Simulation summary

Within r2SCANh, trigonal EuZn2P2 (P-3m1) is found to have a Debye characteristic temperature of 357 K.

Within B3LYP, chalcopyrite cadmium silicon phosphide is found to have a Debye characteristic temperature of 401 K. In experiments on it, the Debye temperature is 282 K (chalcopyrite).

CsCl-type TmCd was studied in r2SCANh, where its Debye characteristic temperature equals 221 K.

Within HSE06 hybrid DFT, NbFeSb (F-43m) is found to have a Debye characteristic temperature of 420 K. In experiments on NbFeSb (F-43m), the Debye temperature is 375 K (polycrystal, calorimetric, C/T vs T² fit below 11 K).

cubic Ba4Au3Ge20 (Pm-3n) was studied in PBE0 (remark: perhaps far from converged in the k-mesh), where its Debye characteristic temperature equals 224 K. Experimentally, Ba4Au3Ge20 (Pm-3n) has a Debye temperature of 249 K (type-I clathrate, calorimetric, heat capacity).

vulcanite copper monotelluride (Pmmn) was studied in r2SCANh, where its Debye characteristic temperature equals 163 K.

cubic sodium bromate (P213) was studied in PBE0, where its Debye characteristic temperature equals 303 K. In experiments on it, the Debye temperature is 217 K (from elastic constants, BrO3 counted as one unit).

aluminum antimonide was studied in HSE06+D3, where its Debye characteristic temperature equals 302 K. In experiments on AlSb (F-43m), the Debye temperature is 292 K (referred to 0 K).

Within r2SCAN0, spinel manganese thiochromite is found to have a Debye characteristic temperature of 410 K.

Within HSE06 hybrid DFT, hcp Cd (P63/mmc) is found to have a Debye characteristic temperature of 206 K. Measurements on it find a Debye temperature of 210 K (calorimetric, low-temperature limit).

Within r2SCAN0, orthorhombic YNiGe3 (Cmmm) is found to have a Debye characteristic temperature of 424 K. Experimentally, it has a Debye temperature of 236 K (from the heat capacity, on a single crystal).

LaTe3 (Cmcm) was studied in PBE0, where its Debye characteristic temperature equals 164 K. When it is measured, the Debye temperature is 180 K (from the low-temperature heat capacity, on a single crystal).

Within HSE06+D3, KF (Fm-3m) is found to have a Debye characteristic temperature of 342 K. Measurements on it find a Debye temperature of 335 K (from measurements near half the Debye temperature).

Within r2SCANh, L12 Cu3Au (Pm-3m) is found to have a Debye characteristic temperature of 282 K. Experimentally, it has a Debye temperature of 285 K (ordered L1_2, calorimetric).

rock-salt LaN (Fm-3m) was studied in r2SCANh, where its Debye characteristic temperature equals 414 K. In the lab, it shows a Debye temperature of 300 K (calorimetric).

rock salt vanadium monoxide (Fm-3m) was studied in HSEsol, where its Debye characteristic temperature equals 676 K. When VO (Fm-3m) is measured, the Debye temperature is 614 K.

tetragonal PtHg (P4/mmm) was studied in HSE06 hybrid DFT, where its Debye characteristic temperature equals 196 K. Measurements on PtHg (phase not stated) find a Debye temperature of 206 K (from two-phase Hg63Pt37 sample, Mössbauer recoil-free fraction).

shandite Co3Sn2S2 was studied in HSE06+D3, where its Debye characteristic temperature equals 389 K.

alpha-Al2O3 (R-3c) was studied in HSE06+D3, where its Debye characteristic temperature equals 1059 K. As measured, it has a Debye temperature of 980 K (sapphire, single crystal, approximate value).

Within PBE0, cubic LaFe4Sb12 (Im-3) (remark: perhaps far from converged in the k-mesh) is found to have a Debye characteristic temperature of 285 K. Experimentally, it has a Debye temperature of 315 K (skutterudite, 298 K, from elastic constants, 99% dense).

Nd2Zr2O7 (Fd-3m) was studied in HSE06+D3, where its Debye characteristic temperature equals 544 K. Measurements on it find a Debye temperature of 514 K (pyrochlore, powder, calorimetric, heat capacity).

Mg2Si (Fm-3m) was studied in PBE0, where its Debye characteristic temperature equals 595 K. Experimentally, it has a Debye temperature of 450 K.

huntite-type YAB was studied in PBE0, where its Debye characteristic temperature equals 790 K. Experimentally, it has a Debye temperature of 820 K (calorimetric, approximate, from specific heat at 1.5-25 K).

Within HSE06 hybrid DFT, B2 cesium bromide is found to have a Debye characteristic temperature of 126 K. Experiment gives CsBr (Pm-3m) a Debye temperature of 118 K (CsCl type, 298 K, diffraction, X-ray Debye-Waller factors).

Within PBE0, 3C-silicon carbide (F-43m) is found to have a Debye characteristic temperature of 1191 K. Experiment gives it a Debye temperature of 1200 K (3C, quoted as acoustic-phonon Debye temperature, approximate).

A15 vanadium-gallium was studied in PBE0, where its Debye characteristic temperature equals 482 K. As measured, it has a Debye temperature of 310 K (A15, calorimetric).

Within B3LYP, Ni2ZrSn (Fm-3m) is found to have a Debye characteristic temperature of 314 K. In the lab, it shows a Debye temperature of 318 K (calorimetric, low-temperature specific heat).

gallium antimonide was studied in HSE06 hybrid DFT, where its Debye characteristic temperature equals 275 K. In the lab, it shows a Debye temperature of 270 K (ZnS type).

orthorhombic LuNiSi3 (Cmmm) was studied in r2SCANh, where its Debye characteristic temperature equals 499 K.

Within HSEsol, cubic LaV2Al20 (Fd-3m) is found to have a Debye characteristic temperature of 573 K. As measured, it has a Debye temperature of 525 K (CeCr2Al20-type cubic, ceramic, calorimetric, heat capacity).

Within B3LYP, sodium chloride is found to have a Debye characteristic temperature of 307 K. When it is measured, the Debye temperature is 281 K (298 K, calorimetric, room temperature fit).

Within r2SCAN0, marokite (CaMn2O4) is found to have a Debye characteristic temperature of 645 K.